Formula, Space group, Case, Theory, Remark, Result, experimental value
Au1 Ti1 W1, P-3m1, -, PET-OMAD-S (machine-learned potential), -, lowest optical phonon frequency at Γ (imaginary shown as negative) 79.15 1/cm, -
chalcopyrite AgGaS2, I-42d, -3% biaxial strain in the (110) plane, r2SCAN, -, lowest optical phonon frequency at Γ (imaginary shown as negative) 24.54 1/cm, -
Cu3Sn, P63/mmc, -, r²SCAN+SOC, -, mean atomic volume 14 Å³ per atom, "Cu3Sn (Cmcm): volume 14.29 Å³/atom (293 K, diffraction)"
In2S3, R-3c, -1% biaxial strain in the (11-20) plane, PBEsol, -, strain energy 1.530 meV atom⁻¹; mean in-plane normal stress in the tension-positive convention -1.130 GPa, -
Ba3Li2Zn, P4/mmm, -, PBEsol, -, K_0 14 GPa, -
Pd4 W1, I4/m, -, MACE-MPA-0 (machine-learned potential), without LO-TO splitting, highest phonon wavenumber at q = 0 (without LO–TO splitting) 200 1/cm, -
C1 Hf2 N3 Ti2, P4mm, -, revTPSS, -, heat of formation -1.7 eV/atom, -
Br2 Cs1 In1, R-3m, "(0001)-plane biaxial strain: +2.25%, cell clamped out of plane", r2SCAN, -, theoretical direct band gap 3.258 eV, -
Sc1 Y4, I4/m, lattice parameters set to La4Sc values, r²SCAN+SOC, -, density of electronic states g(E) within roughly 0.2 eV on either side of the Fermi level 1.947 states/eV per atom, -
copper aluminum oxide, I-42d, -, r2SCAN, -, crystallographic density D_x 4.658 g/cm³; mean NN distance 1.852 Å; a-axis lattice constant 4.551 Å; unit cell dimension c 8.438 Å; avg. distance from Cu to its 4 NNs 2.113 Å, "CuAlO2 (rhombohedral, R-3m): density 5.104 g/cm³ (X-ray)"
Cs1 F6 Rb1 Te1, P3, -1% (0001) biaxial strain, PBEsol+D3(BJ), -, theoretical energy gap 4.6 eV, -
TaAgAl, Imma, -, PBEsol, -, lowest optical phonon frequency at Γ (imaginary shown as negative) 42.79 1/cm, -
ordered AlP0.2Sb0.8, R3m, 4.5 GPa, HSE03, -, theoretical energy gap 0.9 eV, -
ordered Na0.5Li0.5O, P-6m2, -, BEEF-vdW, -, direction-averaged hole mass m_h (harmonic mean) 2.539 m_e, -
Al1 C1 Ta2, Cm, -, PBEsol, -, mean atomic volume 14 Å³ per atom, -
Ag1 Al1 S1 Se3 Zn2, Cm, -, GW (G0W0 from r²SCAN), -, theoretical energy gap 2.6 eV, -
C6 Hf1 Nb1 Ta4, P3m1, -, PET-MAD-S 1.6 (machine-learned potential), -, mean atomic volume 11 Å³ per atom, -
kyawthuite (SbBiO4), -, -, MS2, doubtful: it includes the strain energy of another functional's geometry, heat of formation -1.5 eV/atom, -
rhombohedral barium bismuthate, R-3, -, HSE03, doubtful: the cell's symmetry or starting geometry may have kept it from a lower structure, theoretical energy gap 0.6 eV, -
As4 B2 Ga3 Sb1, R3m, -, r2SCAN, -, heat of formation -0.1 eV/atom, -
AlSb, F-43m, -3% uniaxial strain along [111], PBEsol, -, theoretical direct band gap 1.313 eV, "unstrained AlSb (zincblende, F-43m): smallest direct gap 2.3 eV (295 K, critical point E0, electroreflectance)"
C1 N3 Nb1 W3, P-6m2, -, PBEsol, -, lowest optical phonon frequency at Γ (imaginary shown as negative) 150.7 1/cm; phonon-limited in-plane resistivity ρ_ab at room temperature 20.94 μΩ cm; ρ_ph(300 K) along c 15.91 μΩ cm; e-ph coupling constant 0.496; mean free path l_e of conduction electrons at room temperature 7.114 nm, -
Al2 Fe3 Ga1, P4/mmm, -, PBEsol, -, heat of formation -0.3 eV/atom, -
Na2LaBiTe4, P2/m, -, HISS, -, theoretical energy gap 2.0 eV, -
Zn6SeS5, P31m, -, r2SCAN, -, "isotropic average of the lattice thermal conductivity tensor at room temperature 21.90 W m⁻¹ K⁻¹; κ_ph(300 K) perpendicular to the c axis 21.70 W m⁻¹ K⁻¹; lattice thermal conductivity in the c direction at room temperature 22.29 W m⁻¹ K⁻¹; isotopically pure lattice thermal conductivity κ_pure at room temperature, averaged over x, y and z 23.39 W m⁻¹ K⁻¹", -
Co2 Ni1 Ru5, I4/mmm, -, r²SCAN+rVV10, -, mean atomic volume 12 Å³ per atom, -
Ag1 Ga1 Mg2 Se4, I-42m, strained +1.12% in shear between [100] and [001], r2SCAN, -, theoretical energy gap 2.0 eV, -
Cl1 O3 Sc1 Se1, P21/m, -, PBEsol, -, K_0 59 GPa, -
Au3 Mn1 S4, I-42m, -, HSE06, -, theoretical energy gap 0.0 eV, -
Ge2 Ni1 Pt1 Ti2, R3m, uniaxially strained by -1% along [0001], PBEsol, -, mean atomic volume 16 Å³ per atom, -
Ag2 Au1 Se4 Ti1 Tl1, P-42m, -, mBEEF, -, mean atomic volume 29 Å³ per atom, -
C1 Rh2 Ru1 Y1, P4/mmm, -, PET-OMat-S (machine-learned potential), without LO-TO splitting, highest phonon wavenumber at q = 0 (without LO–TO splitting) 388 1/cm, -